[r2SCAN+D3(BJ)-ATM] CsNaPtAs2 [C2/c], neutral Cs vacancy defect (Vac(Cs)), 30 atoms per supercell: calculated largest E_g near the Fermi energy = 1.082 eV, calculated E_LUMO − E_HOMO = 0.000 eV
[r2SCANh] Pb7SSe4Te2 [C2/m], neutral Se vacancy (site 1 of 2), 42-atom cell: calculated largest E_g near the Fermi energy = 1.063 eV, calculated E_LUMO − E_HOMO = 1.063 eV
[HSE] Al3BP2As2 [Pmm2]: calculated largest E_g near the Fermi energy = 1.419 eV, calculated E_LUMO − E_HOMO = 1.419 eV
[HSE] Ga3Al4N7 [C2/m], Pb dopant on an Al site (Pb(Al)) (site 2 of 2), on 1 of 16 sublattice sites: calculated largest E_g near the Fermi energy = 2.198 eV, calculated E_LUMO − E_HOMO = 0.000 eV
[PBE0] bixbyite In2O3 [Ia-3]: calculated largest E_g near the Fermi energy = 3.336 eV, calculated E_LUMO − E_HOMO = 3.336 eV [experiment: optical gap = 3.75 eV (cubic bixbyite)]
[r²SCAN] Ga5AlNP5 [Pm], Zn dopant on a Ga site (Zn(Ga)) (site 4 of 5), on 1 of 10 sublattice sites: calculated largest E_g near the Fermi energy = 0.337 eV, calculated E_LUMO − E_HOMO = 0.000 eV
[GGA-PBEsol] HgZnS2 [Pna21], P substituting for S (site 1 of 2), 1 in 16: calculated largest E_g near the Fermi energy = 0.602 eV, calculated E_LUMO − E_HOMO = 0.000 eV
[GGA-PBEsol] K4HClBr2 [P2/m], S substituting for Cl, 1 in 4: calculated largest E_g near the Fermi energy = 3.775 eV, calculated E_LUMO − E_HOMO = 0.000 eV
[HSE] Hf3Pd4Bi2Sb2 [Fmm2]: calculated largest E_g near the Fermi energy = 0.511 eV, calculated E_LUMO − E_HOMO = 0.511 eV
[DD-RSH-CAM] Mg2Cd2Zn3O7 [R3m]: calculated largest E_g near the Fermi energy = 2.919 eV, calculated E_LUMO − E_HOMO = 2.919 eV
[HSE] KAsS3 [P21], neutral As vacancy defect (Vac(As)), 30 atoms per supercell (remark: doubtful): calculated largest E_g near the Fermi energy = 0.819 eV
[WC] NbCl3I [C2/m], Se dopant on a Cl site (Se(Cl)) (2-fold site), on 1 of 18 sublattice sites: calculated largest E_g near the Fermi energy = 0.644 eV, calculated E_LUMO − E_HOMO = 0.061 eV
[HSE06+D3] tetradymite (Bi2Te2S) [R-3m], Si substituting for Bi, 1 in 14: calculated largest E_g near the Fermi energy = 0.454 eV, calculated E_LUMO − E_HOMO = 0.454 eV, total magnetic moment per cell = 1 μ_B, maximum site-projected spin moment = 0.153 μ_B [experiment: undoped Bi2Te2S (R-3m): band gap = 0.22 eV (polycrystal, from the Seebeck coefficient against temperature)]
[M06-2X] In3GaPAs3 [P1], Sb dopant on an As site (Sb(As)) (next to 4 In), on 1 of 12 sublattice sites: calculated largest E_g near the Fermi energy = 2.979 eV, calculated E_LUMO − E_HOMO = 2.979 eV
[r²SCAN] Ba3W2O9 [R-3m], Rb dopant on a Ba site (Rb(Ba)) (site 2 of 2), on 1 of 6 sublattice sites: calculated largest E_g near the Fermi energy = 3.157 eV, calculated E_LUMO − E_HOMO = 0.000 eV
[DD-r2SCANH] orthorhombic SiSe2 [Ibam]: calculated largest E_g near the Fermi energy = 3.345 eV, calculated E_LUMO − E_HOMO = 3.345 eV [experiment: SiSe2 (phase not stated): band gap = 2.4 eV]
[B3LYP] Ruddlesden-Popper Sr2TiO4, Fe dopant on a Ti site (Fe(Ti)), on 1 of 5 sublattice sites (remark: doubtful): calculated largest E_g near the Fermi energy = 3.431 eV [experiment: undoped Sr2TiO4 (I4/mmm): band gap = 3.52 eV (powder, 295 K, diffuse reflectance)]
[HSE] α-As2Te3, Zn dopant on an As site (Zn(As)) (6-fold site), on 1 of 12 sublattice sites: calculated largest E_g near the Fermi energy = 0.803 eV, calculated E_LUMO − E_HOMO = 0.000 eV [experiment: undoped As2Te3 (monoclinic, C2/m): band gap = 1.0 eV (0 K)]
[mTASK] Cd4SSe3 [Pm], neutral Se vacancy (site 2 of 6), 32-atom cell: calculated largest E_g near the Fermi energy = 2.300 eV, calculated E_LUMO − E_HOMO = 2.300 eV
[HSE] ZrS3 [P21/m], Fe dopant on a S site (Fe(S)) (site 1 of 3), 8.33% Fe-doped: calculated largest E_g near the Fermi energy = 1.264 eV, calculated E_LUMO − E_HOMO = 1.264 eV, total magnetic moment per cell = 2 μ_B, maximum site-projected spin moment = 2.816 μ_B [experiment: undoped ZrS3 (monoclinic, P21/m): optical gap = 2.17 eV (single crystal, optical transmission)]
[HSE] GdH2O2Cl [P21/m], Hf substituting for Gd, 1 in 4 (remark: doubtful: the result may owe much to the strain of another method's geometry): calculated largest E_g near the Fermi energy = 5.105 eV, calculated E_LUMO − E_HOMO = 0.484 eV
[HSE] Al3PAsSb [P1], neutral Al vacancy (site 1 of 6), 48-atom cell: calculated largest E_g near the Fermi energy = 1.293 eV, calculated E_LUMO − E_HOMO = 0.000 eV
[HSE] SrCaSn2O6 [Pmn21], Cl substituting for O (site 4 of 4), 1 in 24: calculated largest E_g near the Fermi energy = 3.189 eV, calculated E_LUMO − E_HOMO = 0.000 eV
[DD-r2SCANH] t-LaNbO4: calculated largest E_g near the Fermi energy = 6.846 eV, calculated E_LUMO − E_HOMO = 6.846 eV [experiment: LaNbO4 (C2/c): optical gap = 4.35 eV (from a fit that allows for excitons, at an unstated temperature, by diffuse reflectance, on a powder)]